Within DFT-PBE, HfZr₂VO₈ in Pmm2 is found to have a ρ of 6.781 g/cm3, an average nearest-neighbor distance ⟨dNN⟩ of 2.032 Å, a lattice parameter along the a axis of 3.552 Å, a unit-cell parameter b of 3.556 Å, a cell length c of 10.46 Å and a V-site bond length averaged over the 4 nearest neighbours of 1.986 Å.
Within DFT-PBE, GaScSi₂O₇ in C2 is found to have a ρ of 3.820 g/cm3, an average nearest-neighbor distance ⟨dNN⟩ of 1.713 Å, a lattice parameter along the a axis of 6.409 Å, a unit-cell parameter b of 8.384 Å, a cell length c of 4.687 Å and an angle β between the conventional lattice vectors a and c of 102.5 deg.
Within DFT-PBEsol, CaCl₂ in Fm3̄m (under biaxial strain of +2% in the (001) plane) is found to have a ρ of 2.455 g/cm3, an average nearest-neighbor distance ⟨dNN⟩ of 2.900 Å, a minimum first-shell coordination distance d_min of Cl of 2.900 Å, a longest Cl bond length in the first coordination shell of 2.900 Å and a strain perpendicular to the (001) plane of -0.683 %. When unstrained CaCl2 (hydrophilite, Pnnm) is measured, the density is 2.15 g/cm³.
Within DFT-PBEsol, 4H-Ag in P6₃/mmc is found to have a ρ of 10.75 g/cm3, an average nearest-neighbor distance ⟨dNN⟩ of 2.865 Å, a lattice parameter along the a axis of 2.868 Å, a cell length c of 9.354 Å and a shortest interatomic distance involving Ag of 2.865 Å. In experiments on Ag (P63/mmc), a = 2.886, c = 10 Å (diffraction). In experiments on Ag (phase not stated), the density is 10.5 g/cm³ (293 K, cubic).